First-principles data

| Formula | Symmetry | experiment | Functional | Result |
|---|---|---|---|---|
| B2NAs | P-4m2, tetragonal | - | DFT (PBEsol) | second-order elastic constant C44 197.6 GPa; Hill-averaged Poisson ratio 0.171; H_V (empirical estimate) 26.24 GPa; isotropic aggregate V_P 9.504 km/s; transverse acoustic velocity v_T in polycrystalline form 5.989 km/s; Debye characteristic temperature from elastic data 927.5 K |
| half-Heusler MgPtSb | F-43m | - | DFT (PBEsol) | second-order elastic constant C44 42.12 GPa; Hill-averaged Poisson ratio 0.331; isotropic aggregate V_P 4.087 km/s; transverse acoustic velocity v_T in polycrystalline form 2.055 km/s; Debye characteristic temperature from elastic data 250.3 K |
| B2 RuTi | Pm-3m | - | PW91 | second-order elastic constant C44 83.96 GPa; direction-averaged Drude plasma frequency 4.772 eV; ρ × λ (directional average) 15.13 10⁻¹⁶ Ω m²; Hill-averaged Poisson ratio 0.290; isotropic aggregate V_P 6.514 km/s; transverse acoustic velocity v_T in polycrystalline form 3.541 km/s |
| InAl2P2As | P3m1 | - | PET-MAD-S 1.6 (machine-learned potential) | second-order elastic constant C44 32.88 GPa; Hill-averaged Poisson ratio 0.276; H_V (empirical estimate) 5.555 GPa; isotropic aggregate V_P 5.687 km/s; transverse acoustic velocity v_T in polycrystalline form 3.161 km/s; Debye characteristic temperature from elastic data 368.7 K |
| MoSeTe | R3m | - | PET-OMat-S+D3(BJ) (machine-learned potential) | second-order elastic constant C44 19.48 GPa; Hill-averaged Poisson ratio 0.223 |
| hexagonal NbB2 | - | Debye temperature = 617 K (calorimetric, low-temperature heat capacity) | PET-OMAD-S (machine-learned potential) | second-order elastic constant C44 219.7 GPa; maximum phonon frequency at Γ (simulation cell) 764.6 1/cm; Hill-averaged Poisson ratio 0.207; isotropic aggregate V_P 8.461 km/s; transverse acoustic velocity v_T in polycrystalline form 5.144 km/s; Debye characteristic temperature from elastic data 810.1 K |
| ordered In0.75Ga0.25N | P-4m2, tetragonal | - | PET-OMAD-S (machine-learned potential) | second-order elastic constant C44 80.42 GPa; Hill-averaged Poisson ratio 0.320; H_V (empirical estimate) 8.679 GPa; isotropic aggregate V_P 5.657 km/s; transverse acoustic velocity v_T in polycrystalline form 2.913 km/s; Debye characteristic temperature from elastic data 399.1 K |
| B2 YZn | Pm-3m, cubic | C44 = 47.3 GPa (single crystal, single-crystal measurement), Debye temperature = 306.8 K (single crystal, from elastic constants, single-crystal elastic constants) | DFT (PBEsol) | second-order elastic constant C44 46.75 GPa; Hill-averaged Poisson ratio 0.277; isotropic aggregate V_P 4.360 km/s; transverse acoustic velocity v_T in polycrystalline form 2.420 km/s; Debye characteristic temperature from elastic data 287.3 K |
| VTaNb2C4 | I-4m2, tetragonal | - | PET-OMAD-S (machine-learned potential) | second-order elastic constant C44 114.6 GPa; Hill-averaged Poisson ratio 0.278; isotropic aggregate V_P 7.289 km/s; transverse acoustic velocity v_T in polycrystalline form 4.042 km/s; Debye characteristic temperature from elastic data 611.9 K |
| rock-salt TiC | - | C44 = 175 GPa (cubic, single crystal, 298 K), Poisson's ratio = 0.19 (ceramic, 298 K, hot-pressed, pulse echo overlap), longitudinal speed of sound = 10.12 km/s (ceramic, ultrasonic pulse-echo), transverse speed of sound = 6.1 km/s (ceramic, 96% dense, pulse-echo ultrasonic), Debye temperature = 935 K (300 K) | DFT (PBEsol) | second-order elastic constant C44 174.0 GPa; Hill-averaged Poisson ratio 0.212; isotropic aggregate V_P 10.18 km/s; transverse acoustic velocity v_T in polycrystalline form 6.155 km/s; Debye characteristic temperature from elastic data 943.3 K |
| ZrCu2Zn | Fm-3m, cubic | - | DFT (PBEsol) | second-order elastic constant C44 64.54 GPa; Hill-averaged Poisson ratio 0.350; isotropic aggregate V_P 4.944 km/s; transverse acoustic velocity v_T in polycrystalline form 2.376 km/s; Debye characteristic temperature from elastic data 327.0 K |
| ordered Ta0.5Nb0.5N | P-6m2, hexagonal | - | DFT (r2SCAN) | second-order elastic constant C44 238.1 GPa; Hill-averaged Poisson ratio 0.213; isotropic aggregate V_P 7.608 km/s; transverse acoustic velocity v_T in polycrystalline form 4.592 km/s; Debye characteristic temperature from elastic data 683.3 K |